K2Hg3Ge2Se8 (Aea2): theory against experiment

Volume. Measurements give 28.50 Å³/atom (diffraction). Calculations give 29.99 Å³/atom with r2SCAN and 28.66 Å³/atom with r2SCAN+rVV10.